Calculated properties

Q: What does B3LYP give for Heusler Ru2MnGa [Fm-3m, No. 225]?
A: The E_form is -0.31 eV/atom.

Task: estimate the SCAN result for the silver gallium telluride AgGaTe2 [I-42d, No. 122].
Answer: calculated E_g (direct) 0.50 eV
Experiment gives it a band gap of 1.32 eV.

Q: What does r2SCANh give for B3 Cd4 Lu1 O10 [Cm, No. 8]?
A: The cell length a is 7.901 Å, the lattice parameter b is 15.684 Å, the c-axis length is 3.438 Å and the crystallographic angle β is 99.75 °.

Task: estimate the vdW-DF3-opt2 result for B1 TaC.
Answer: E_form -0.67 eV/atom
In the lab, it shows a formation enthalpy of -143.6 kJ/mol (298 K).

Q: What does an optimally tuned hybrid with spin-orbit coupling give for the potassium gold tin sulfide K2Au2SnS4 [P-1, No. 2] (r2SCAN+rVV10 optimized structure)?
A: The calculated bandgap energy is 3.25 eV.
In experiments on K2Au2SnS4 (P-1), the band gap is 2.75 eV (triclinic).

Q: What does r2SCANh give for crednerite CuMnO2?
A: The bulk modulus B is 133 GPa.
In experiments on CuMnO2 (C2/m), the bulk modulus is 116 GPa (monoclinic distorted delafossite, powder, synchrotron XRD in diamond anvil cell).

Q: What does BEEF-vdW give for CsCl-type LaAg?
A: The cell length a is 3.863 Å.
In experiments on it, a = 3.76 Å (diffraction).

Q: What does r2SCAN0 give for LiSrAl3N4 [P-1]?
A: The calculated E_g (direct) is 5.47 eV.

Task: estimate the DFT (r2SCAN) result for Mn5Si3-type Y5Si3.
Answer: E_form -0.79 eV/atom

Q: What does B3LYP give for perovskite KMgF3 [Pm-3m]?
A: The elastic stiffness c33 is 131 GPa, the elastic stiffness c44 is 47.5 GPa and the elastic stiffness c66 is 47.5 GPa.
In experiments on KMgF3 (Pm-3m), the C44 is 49.83 GPa.

Task: estimate the DFT (LDA) result for LiF [Fm-3m].
Answer: V/N 7.5 Å3/atom
As measured, it has a volume of 8.17 Å³/atom (diffraction).

Q: What does optB88-vdW give for the rubidium zirconium fluoride Rb2ZrF6 [P-3m1, No. 164]?
A: The E_form is -3.63 eV/atom.

Q: What does PBE+D3 give for Heusler Ru2HfSn [Fm-3m]?
A: The cell length a is 6.388 Å.

Q: What does BLYP give for the rubidium lead bromide RbPb2Br5 [I4/mcm, No. 140]?
A: The V/N is 39.3 Å3/atom.
Experimentally, RbPb2Br5 (I4/mcm) has a volume of 32.05 Å³/atom (diffraction).

Task: estimate the MS2 result for pyrite-type MnSe2.
Answer: E_form -0.46 eV/atom
In the lab, MnSe2 (Pa-3) shows a formation enthalpy of -40 kcal/mol.

Task: estimate the HSEsol result for trirutile CoTa2O6.
Answer: E_form -2.71 eV/atom